revTPSS gives TiTaCSi [R3m, no. 160] a density of states within about 0.2 eV of the Fermi level of 0.564 states/eV per atom and a mean Fermi velocity of 4.500 10⁵ m/s.

r²SCAN gives V<sub>3</sub>B<sub>4</sub> [Immm, no. 71] ((010) biaxial strain, ε<sub>∥</sub> = +2%, ε<sub>⊥</sub> = 0) a density of states within about 0.2 eV of the Fermi level of 0.399 states/eV per atom, an energy relative to the unstrained cell of 15.35 meV/atom and a mean in-plane stress, positive in tension of 14.06 GPa.

Experiment gives ZnSnSb2 (I-42d) a band gap of 0.4 eV. r²SCAN predicts that ZnSnSb2 [I-42d] has a calculated smallest direct gap of 0.161 eV.

r²SCAN predicts that Mg<sub>6</sub>LuSc [P-6m2, no. 187] (+5.4% shear, axes [11-20] and [0001]) has a density of states within about 0.2 eV of the Fermi level of 0.789 states/eV per atom.

LAK gives FeNi3Si2 [P-3m1] a density of states within about 0.2 eV of the Fermi level of 0.619 states/eV per atom, a spin polarisation near the Fermi level of -43.78 % and a largest spin moment on one atom of 2.443 μB.

SevenNet-l3i5 (machine-learned potential) gives YbMg<sub>2</sub>SbBi [P3m1, no. 156] (under uniaxial strain of -1.5% in the [0001] direction) an energy relative to the unstrained cell of 0.955 meV/atom and a uniaxial stress, positive in tension of -0.672 GPa.

PET-OMAD-S (machine-learned potential) predicts that Sn2Ge3Si3 [Pm] has an elastic Debye temperature of 300.8 K.

r²SCAN predicts that YAlSi<sub>2</sub>O<sub>7</sub> [C2, no. 5] has a calculated smallest direct gap of 5.492 eV.

MACE-MPA-0 (machine-learned potential) predicts that TlPbI<sub>2</sub>Br [P4/mmm, no. 123] has a lowest optical phonon at the zone centre (negative if imaginary) of -37.62 cm⁻¹.

MACE-MPA-0 (machine-learned potential) predicts that cubic perovskite CaNbO<sub>3</sub> [Pm-3m, no. 221] has a volume of 13.2 Å³ per atom.

PBE0@PBE predicts that YAlO3 [C2/m] has a calculated smallest direct gap of 6.528 eV.

RPBE predicts that VNbO4 [I41md] (no spin) (remark: doubtful: it includes the strain energy of another functional's geometry) has an energy relative to the ferromagnetic start of 415.7 meV per V atom.

r2SCAN+D3(BJ) gives LaAgTa<sub>2</sub>O<sub>7</sub> [I-4m2, no. 119] (under uniaxial strain of -1% in the [110] direction) a calculated smallest direct gap of 1.659 eV.

rev-vdW-DF2 predicts that Pd<sub>3</sub>P<sub>2</sub>S<sub>8</sub> [P-3m1, no. 164] has a hole mass (harmonic mean over directions) of 1.199 m_e.

GGA-PBEsol gives CuPt-ordered GaP<sub>0.5</sub>As<sub>0.5</sub> [R3m, no. 160] a volume of 21.8 Å³ per atom.

PET-MAD-S 1.6 (machine-learned potential) predicts that ordered Mg<sub>0.5</sub>Zn<sub>0.5</sub>O [P3m1, no. 156] ((0001) in-plane biaxial strain of +0.8%) has a volume of 11.9 Å³ per atom.